First-principles data

1. Ta3Mo2CrN6 [P3m1, #156]: PET-OMat-S (machine-learned potential) V/N 10.3 Å³ per atom
2. VSiC2 [P63mc, #186], -2.25% uniaxial strain along [1-100]: DFT (r2SCAN) near-Fermi-level density of states (DOS, window half-width ≈ 0.2 eV) 0.468 states/eV per atom, strain energy per atom 6.335 meV/atom, uniaxial stress (+ tensile, − compressive) -8.179 GPa
3. In2Sb2Se3Te3 [Imm2, #44], -2% uniaxial strain along [001]: DFT (r2SCAN) V/N 28.3 Å³ per atom
4. RbCl [Fm-3m], on the lattice of KCl: GW (G0W0 from PBE) calculated band-gap energy 8.23 eV; vs observed: unstrained RbCl (NaCl type, Fm-3m): band gap = 8.2 eV
5. ZrSi3C2Ge2 [Cmm2], at 5 GPa: GFN1-xTB (tight binding) near-Fermi-level density of states (DOS, window half-width ≈ 0.2 eV) 0.478 states/eV per atom
6. Mo3AlC2 [P63/mmc], -1.2% biaxial strain in the (0001) plane: AM05 near-Fermi-level density of states (DOS, window half-width ≈ 0.4 eV) 0.749 states/eV per atom
7. InGaSe2, sheet, +0.75% biaxial strain in its plane: DFT-PBE (remark: doubtful) E_vac − E_CBM 4.68 eV
8. W2Se3Te [P3m1, #156], -0.5% biaxial strain in the (0001) plane: PBE0@PBE calculated Eg^dir 2.465 eV
9. HfZr2VN4 [Pmm2, #25], spins alternating (100) planes: DFT-PBE near-Fermi-level density of states (DOS, window half-width ≈ 0.4 eV) 0.368 states/eV per atom, maximum local spin moment 1.587 Bohr magnetons, energy relative to the ferromagnetically initialized configuration -37.18 meV per V atom
10. HfSn2S5Se [P3m1, #156]: r2SCAN+D3(BJ) D_calc 5.199 g/cm3, mean distance to the closest neighbouring atom 2.575 Å, lattice parameter along the a axis 3.672 Å, lattice parameter c 17.92 Å, mean distance d_avg of the 6 nearest atoms from the Hf site 2.546 Å
11. α-LiBO2, at 4 GPa: PW91 V/N 8.5 Å³ per atom; vs observed: LiBO2 (P21/c) at ambient pressure: volume = 9.26 Å³/atom (diffraction)
12. BaHfSi3O9 [P-6c2, #188], +1.6% biaxial strain in the (0001) plane: DFT (r2SCAN) mean in-plane normal stress in the tension-positive convention 2.809 GPa
13. B5N3P2 [R3m, #160]: GFN1-xTB (tight binding) wavenumber of the lowest-lying optical phonon at the Brillouin zone centre (negative if imaginary) 166.3 cm-1
14. ScNbO4 [P-4m2, #115], at 2 GPa: DFT-PBE V/N 10.7 Å³ per atom
15. ZnSiO3 [Ibam]: DFT-PBEsol enthalpy of formation -2.23 eV atom⁻¹; vs observed: ZnSiO3 (phase not stated): formation enthalpy = -1232 kJ/mol (298 K)
16. MgZn [P-6m2, #187], +0.75% biaxial strain in the (0001) plane: DFT (LDA) (remark: without LO-TO splitting) maximum zone-center phonon frequency (no LO-TO splitting) 267 cm-1
17. Mo [Im-3m], at 2 GPa: DFT-PBEsol lattice parameter along the a axis 3.123 Å, D_calc 10.46 g/cm3, mean distance to the closest neighbouring atom 2.705 Å, d_min(Mo–first shell) 2.705 Å, distance from Mo to its farthest first-shell neighbor 2.705 Å, relative volume variation -0.703 %; vs observed: Mo (Im-3m) at ambient pressure: density = 10.28 g/cm³; Mo (bcc, Im-3m) at ambient pressure: a = 3.14 Å (293 K)
18. HfTiO4 [P21/m], on the lattice of HfZrO4: DFT-PBEsol hole effective mass (harmonic mean over directions) 1.487 m0
19. Ga3Al2As3Sb2 [I-4m2], at 3 GPa: DFT-PBE lattice parameter along the a axis 4.137 Å, lattice parameter c 29.14 Å, D_calc 4.871 g/cm3, mean distance to the closest neighbouring atom 2.505 Å, d_min(Sb–first shell) 2.605 Å, distance from Sb to its farthest first-shell neighbor 2.613 Å
20. LaTiAl2O6 [P4/mmm, #123]: MACE-MPA-0 (machine-learned potential) (remark: without LO-TO splitting) maximum zone-center phonon frequency (no LO-TO splitting) 889 cm-1
21. YbMn2SbBi [P3m1, #156], +1.6% uniaxial strain along [0001], other dimensions held: DFT-PBEsol (remark: 4f moments left out) maximum local spin moment 3.748 Bohr magnetons, strain energy per atom 1.259 meV/atom, uniaxial stress (+ tensile, − compressive) 1.142 GPa; vs observed: unstrained YbMn2SbBi (alloy, P-3m1): ordered moment = 3.5 μB (for Mn, 2 K, neutron diffraction)
22. NbMo [Cmmm], +3% biaxial strain in the (100) plane: DFT-PBE (remark: without LO-TO splitting) maximum zone-center phonon frequency (no LO-TO splitting) 215 cm-1
23. Ti3GeO8 [Cmmm], +2.4% biaxial strain in the (010) plane: GW (G0W0 from PBE) calculated Eg^dir 2.574 eV
24. rhombohedral LaAlO3 [R-3c, #167], +0.8% uniaxial strain along [1-100]: DFT-PBE calculated Eg^dir 3.747 eV; vs observed: unstrained LaAlO3 (perovskite, R-3c): band gap = 5.6 eV